| Compound | Symmetry | System | Theory | Remark | Calculated direct band gap [eV] | experiment |
|---|---|---|---|---|---|---|
| clinoenstatite-type magnesium metagermanate | - | same cell size and shape as MgSiO$_3$ | optB88-vdW | - | 3.235 | unstrained MgGeO3 (Pbca): optical gap = 5.68 eV (polycrystal, 295 K, diffuse reflectance) |
| rhombohedral InAlS$_3$ | R3c, No. 161 | +2% biaxial (0001) strain at constant perpendicular cell length | DFT (PBEsol) | - | 1.431 | - |
| monoclinic ordered K$_{0.5}$Na$_{0.5}$H$_2$N | Pm, No. 6 | at a pressure of 1.5 GPa | DFT (PBE) | - | 1.921 | - |
| tetragonal In$_2$GaBAs$_4$ | I$\bar{4}$, No. 82 | - | PBE0@PBE | - | 1.690 | - |
| ZrOS | P213 | - | DFT (PBE) | - | 3.110 | - |
| trigonal ordered GaTe$_{0.25}$Se$_{0.5}$S$_{0.25}$ | P3m1, No. 156 | biaxial ε$_∥$ = +1.5%, (0001) plane | PBE+D3(BJ) | - | 0.374 | - |
| Bi$_2$Sb$_4$Se$_3$Te$_6$ | - | nanosheet, biaxial strain ε$_∥$ = +1% | r2SCAN meta-GGA | - | 1.012 | - |
| tetragonal scandium tantalate (ScTaO$_4$) | P$\bar{4}$m2, No. 115 | same cell size and shape as YTaO$_4$ | HSEsol | - | 4.092 | - |
| tetragonal YScGaN$_3$ | I4mm, No. 107 | - | GW (G0W0@PBE) | - | 1.334 | - |
| wurtzite zinc sulfide | P6$_3$mc, No. 186 | +1.5% [1$\bar{1}$00] uniaxial strain | GLLB-SC | - | 3.472 | unstrained ZnS (2H, P63mc): band gap = 3.91 eV (2 K, gap at Gamma) |
| SrPbZr2O6 | Pmm2 | -3.6% uniaxial strain along [010] | HSE06@PBE | doubtful: the k-points may have missed a band edge, or a crossing of bands | 5.073 | - |
| Bi3InSe3Te3 | - | sheet | DFT (PBEsol) | - | 0.931 | - |
| rhombohedral AlB$_2$N$_3$ | R32, No. 155 | at a pressure of 1 GPa | HSE06 hybrid DFT | - | 3.434 | - |
| rhombohedral ordered Mg$_{0.6}$Zn$_{0.4}$O | R$\bar{3}$m, No. 166 | at a pressure of 8 GPa | HSE06 hybrid DFT | - | 4.308 | - |
| orthorhombic silica (SiO$_2$) | Pna2$_1$, No. 33 | biaxial ε$_∥$ = -1.5%, (001) plane | HSE06@PBE | - | 7.500 | unstrained SiO2 (P42/mnm): optical gap = 8.75 eV (single crystal, 290 K, optical absorption threshold) |
| monoclinic Ga$_7$BP$_8$ | Pm, No. 6 | - | r2SCAN meta-GGA | - | 1.314 | - |